HSE06@PBE run on In₃GaSe₂S₂ (#6), 2D form, 2L (remark: doubtful) finished: EA = 4.45 eV
PET-OMat-S (machine-learned potential) run on Sc₄Ni₃PtSe₁₄ (#166) finished: Hill shear modulus = 26.97 GPa, VRH-averaged elastic modulus E = 72.91 GPa, maximum zone-centre vibrational frequency of the computational cell = 271.8 cm⁻¹, excess enthalpy over a mechanical mixture of Fd3̄m Sc₂Ni₂Se₇ and Fd3̄m Sc₂Pt₂Se₇ = 1.739 meV atom⁻¹, Poisson's ratio (Voigt–Reuss–Hill average) = 0.351, speed of sound (longitudinal, polycrystalline) = 4.475 km/s
HISS run on InSb₃S₂Te₄ (#1) finished: calculated lowest direct bandgap = 1.160 eV, hole conductivity effective mass (directional harmonic mean) = 0.277 m₀
MACE-MPA-0 (machine-learned potential) run on Rh₄NiSi₂ (#166), As_Si center, site fraction 1/8 finished: substitution energy E_sub = 1.04 eV
HSE06 hybrid DFT run on CdZnSSe (#115) finished: calculated width of the largest electronic gap close to EF = 2.071 eV, calculated energy separation between the highest filled and lowest empty states = 2.071 eV [measured: Cd0.5Zn0.5S0.5Se0.5 (wurtzite, P63mc): band gap 2.43 eV (film, 300 K, optical transmission)]
OFR2 run on ScMoO₂ (#166) finished: DOS near EF (about ±0.2 eV) = 0.493 states/eV per atom, avg. Fermi velocity vF = 4.569 10⁵ m/s
PET-OMAD-S (machine-learned potential) run on Sr₂Al₃ (#63) finished: Hill shear modulus = 20.41 GPa, VRH-averaged elastic modulus E = 50.07 GPa, maximum zone-centre vibrational frequency of the computational cell = 338.2 cm⁻¹, Poisson's ratio (Voigt–Reuss–Hill average) = 0.227, speed of sound (longitudinal, polycrystalline) = 4.406 km/s, polycrystalline transverse sound velocity = 2.619 km/s
EAM (force field) run on W₅Ag₃ (#71) (remark: doubtful: it relaxed to a cell whose proportions differ from the given one's by over 8%) finished: cell volume per atom = 16.8 A^3/atom
DFT-LDA run on Rb₂MgCrH₆ (#164) finished: net magnetization = 0.20 μB/atom
rev-vdW-DF2 run on BiBr₃ (#14), 2D form, number of layers: 1 finished: ionization potential (IP) = 7.34 eV
HSE06 hybrid DFT run on (110)-oriented YTaO₄ surface (#109), 7.3 Å thick finished: ionization potential (IP) = 8.16 eV
r2SCAN+rVV10 run on Sc2S3 (R-3c), (10-10) surface, 7.4 Å film finished: EA = 4.57 eV